Computed values

AgCu9 (C2/m) was studied in DFT (PBEsol), where its mean atomic volume equals 11.9 A^3/atom.
Within DFT (PBEsol), rutile vanadium dioxide (No. 136) is found to have a mean atomic volume of 9.6 A^3/atom. As measured, it has a volume of 9.77 Å³/atom (diffraction).
TiNbCoSi2 (C2/m) was studied in HSE06 hybrid DFT, where its mean atomic volume equals 13.7 A^3/atom.
RuPt4Pd (P4/mmm) was studied in DFT (PBEsol), where its mean atomic volume equals 14.6 A^3/atom.
Within r2SCAN+SOC, rhombohedral CuAg3Al3 (No. 146) is found to have a mean atomic volume of 15.5 A^3/atom.
Within MACE-MPA-0 (machine-learned potential), Nb3Co2Rh (Cm) is found to have a mean atomic volume of 14.9 A^3/atom.
Within r2SCAN meta-GGA, trigonal Sn2PbP2Se6 (No. 147) is found to have a mean atomic volume of 28.1 A^3/atom.
Within DFT (PBEsol), triclinic PbSn5SeS5 (No. 1) is found to have a mean atomic volume of 24.4 A^3/atom.
rhombohedral Pd2AgSn4 (No. 166) was studied in DFT (PBEsol), where its mean atomic volume equals 21.6 A^3/atom.
Within DFT (PBEsol), La2Zr2O5Te2 (I4/mmm) is found to have a mean atomic volume of 19.9 A^3/atom.
monoclinic Cu2HfSeS2 (No. 11) was studied in DFT (PBEsol), where its mean atomic volume equals 19.6 A^3/atom.
cubic RuRhAlSi (No. 216) was studied in r2SCAN+D3(BJ), where its mean atomic volume equals 12.5 A^3/atom.
orthorhombic Cu2ZnTiS4 (No. 31) was studied in r2SCAN meta-GGA, where its mean atomic volume equals 18.9 A^3/atom.
SrSiV2O8 (P-3) was studied in LDA+U, where its mean atomic volume equals 12.1 A^3/atom.
cubic Co3NiMn4 (No. 229) was studied in DFT (PBEsol), where its mean atomic volume equals 11.3 A^3/atom.
Within PET-OMat-S (machine-learned potential), Mn3Fe5Co (Imm2) is found to have a mean atomic volume of 11.3 A^3/atom.
Within r2SCAN meta-GGA, tetragonal RhCu4Al5 (No. 83) is found to have a mean atomic volume of 13.0 A^3/atom.
Within DFT (PBEsol), FePd4Co4 (C2/m) is found to have a mean atomic volume of 12.6 A^3/atom.
CsNa2Bi (Fm-3m) was studied in r2SCAN meta-GGA, where its mean atomic volume equals 34.4 A^3/atom.
Within PET-OMAD-S (machine-learned potential), La4Au3Pb (Pmm2) is found to have a mean atomic volume of 28.3 A^3/atom.
Ba4Rh2AuZn (P-6m2) was studied in r2SCAN+rVV10, where its mean atomic volume equals 37.0 A^3/atom.
monoclinic ordered Mg0.5Hg0.5Se (No. 8) was studied in HSE06 hybrid DFT, where its mean atomic volume equals 27.8 A^3/atom.
Ra2SH2 (I4/mmm) was studied in vdW-DF2, where its mean atomic volume equals 26.9 A^3/atom.
Within DFT (PBEsol), alpha-calcium pentafluoroaluminate (No. 15) is found to have a mean atomic volume of 13.1 A^3/atom. When CaAlF5 (C2/c) is measured, the volume is 13.09 Å³/atom (diffraction).